{"formula": "B2 cesium iodide", "xc": "PBE", "mean atomic volume [Å³ per atom]": 50.8, "expt.": "volume = 47.62 Å³/atom (diffraction)"}
{"formula": "NaCl-type strontium sulphide", "case": "P = 4 GPa", "xc": "GW (G0W0 from LDA)", "computed minimum direct band gap [eV]": 4.368, "expt.": "SrS (NaCl type, Fm-3m) at ambient pressure: smallest direct gap = 4.83 eV (single crystal, 2 K, direct gap at X point)"}
{"formula": "zincblende zinc(II) sulfide", "sg": "F4̄3m, cubic", "case": "[111] axis strained by +1%, remaining dimensions unchanged", "xc": "PBEsol", "strain energy per atom [meV/atom]": 0.693, "stress along the uniaxial loading direction (positive for tension) [GPa]": 1.418}
{"formula": "hexagonal MgZnO₂", "sg": "P6̄m2, hexagonal", "case": "biaxial ε_∥ = +1%, (0001) plane", "xc": "rigid-ion Morse (force field)", "strain energy per atom [meV/atom]": 1.849, "average in-plane stress (tensile positive) [GPa]": 2.616}
{"formula": "rhombohedral lanthanum aluminum oxide", "sg": "R3̄c, rhombohedral", "case": "P = 8 GPa", "xc": "PET-MAD-S 1.6 (machine-learned potential)", "mean atomic volume [Å³ per atom]": 10.4, "expt.": "LaAlO3 (R-3c) at ambient pressure: volume = 10.85 Å³/atom (diffraction)"}
{"formula": "Ga2AlNAs2", "sg": "I-4m2", "xc": "PET-MAD-S 1.6 (machine-learned potential)", "lowest optical phonon frequency at Γ (imaginary shown as negative) [1/cm]": 82.35}
{"formula": "famatinite (Cu₃SbS₄)", "case": "sheared by +0.75% between the [110] and [001] axes", "xc": "PBEsol", "average nearest-neighbor distance [Å]": 2.285, "distance from copper to the closest atom in its first coordination shell [Å]": 2.259, "longest Cu bond length in the first coordination shell [Å]": 2.264}
{"formula": "tetragonal NaZnAs", "sg": "P4/nmm, tetragonal", "case": "biaxial ε_∥ = -1.5%, (001) plane", "xc": "HSE06@PBE", "computed minimum direct band gap [eV]": 1.224}